Computed values

We ran hybrid DFT (HSE06) on B substituting for N in delta-WN (P-6m2) (1 in 18) (remark: doubtful: the cells may differ in a second way, such as a distortion that only some of them made, so their differences needn't come from the stated change) and found that its density of states within about 0.4 eV of the Fermi energy is 0.370 states/eV per atom. When Ta2OsRu (C2) is calculated with SCAN, the density of states within about 0.4 eV of the Fermi energy is 0.628 states/eV per atom. When ZrNi2Si2 (I4/mmm) is calculated with hybrid DFT (HSE06), the density of states within about 0.4 eV of the Fermi energy is 0.392 states/eV per atom. We ran DFT (PBEsol) on Mn3SnC (Pm-3m) and found that its density of states within about 0.4 eV of the Fermi energy is 0.812 states/eV per atom, its degree of spin polarisation around EF is -29.81 % and its largest atomic spin magnetic moment is 0.965 Bohr magnetons. In experiments on it, the ordered moment is 2.4 μB (cubic antiperovskite, powder, for Mn, neutron diffraction). We ran hybrid DFT (HSE06) on neutral Sn on the Al site (Sn_{Al}) (4-fold site) in Ba3Sr2Al5Sn (P-6m2) (33-atom cell) and found that its density of states within about 0.4 eV of the Fermi energy is 0.308 states/eV per atom. When a neutral Ag vacancy defect (Vac_{Ag}) (6-fold site) in Ca3Ag4Al7 (P-1) (28-atom cell) is calculated with DFT (r2SCAN), the density of states within about 0.4 eV of the Fermi energy is 0.364 states/eV per atom. We ran r²SCAN+rVV10 on Si substituting for Ge (site 1 of 2) in Y8Ge5Te (I-4) (1 in 10) and found that its density of states within about 0.4 eV of the Fermi energy is 0.654 states/eV per atom. When Cu at the Ni position (Cu_{Ni}) (site 1 of 3) in Fe3Co4Ni5 (P2/m) (1 in 10) is calculated with DFT (PBEsol), the density of states within about 0.4 eV of the Fermi energy is 0.877 states/eV per atom, the degree of spin polarisation around EF is -42.86 %, the total magnetization of the cell is 34.04 Bohr magnetons and the largest atomic spin magnetic moment is 2.729 Bohr magnetons.